crystal & space group & system & measured & theory & remark & highest Γ-point phonon frequency [1/cm] \\
\hline
Mo2WSi6 & C222 & - & - & r²SCAN & without LO-TO splitting & 423 \\
SiS2 & P3221 & - & SiS2 (bulk chain structure of edge-sharing tetrahedra, Ibam): highest zone-centre phonon 630 cm⁻¹ (Raman) & GGA-PBEsol & without LO-TO splitting & 534 \\
Al₂NiPtCu₂ & P4mm, No. 99 & - & - & r²SCAN & without LO-TO splitting & 330 \\
AgCaSeCl & R-3m, No. 166 & +1.5% biaxial strain in the (0001) plane & - & rVV10 & without LO-TO splitting & 235 \\
zinc blende BeS & - & - & - & GGA-PBEsol & without LO-TO splitting & 579 \\
RuRh4Ti5 & P4/mmm & - & - & HSE & without LO-TO splitting & 313 \\
PbZnAs₂ & I-42d, No. 122 & - & - & GGA-PBEsol & without LO-TO splitting & 236 \\
Zn2Cd2SeTe3 & C2 & - & - & Stillinger-Weber (force field) & without LO-TO splitting & 298 \\
Zn3Al & C2/m & +2% biaxial strain in the (010) plane, other dimensions held & - & GGA-PBEsol & without LO-TO splitting & 257 \\
La₂Ca₃ & R-3m, No. 166 & at 8 GPa & - & PET-OMat-S (machine-learned potential) & without LO-TO splitting & 215 \\
BiAcRb₂S₄ & P2/m, No. 10 & - & - & MACE-MPA-0 (machine-learned potential) & without LO-TO splitting & 244 \\
Al₃CoRu₂ & P4/mmm, No. 123 & - & - & r²SCAN & without LO-TO splitting & 389 \\
RbScMnCl6 & P312 & - & - & r²SCAN & without LO-TO splitting & 317 \\
Li₅HBr₃F & Cm, No. 8 & - & - & r²SCAN & without LO-TO splitting & 1015 \\
D022 Pd₃Ta & I4/mmm, No. 139 & - & - & HSE & without LO-TO splitting & 220 \\
Al₄NAs₃ & Amm2, No. 38 & +3% biaxial strain in the (010) plane & - & PET-OMAD-S (machine-learned potential) & without LO-TO splitting & 551 \\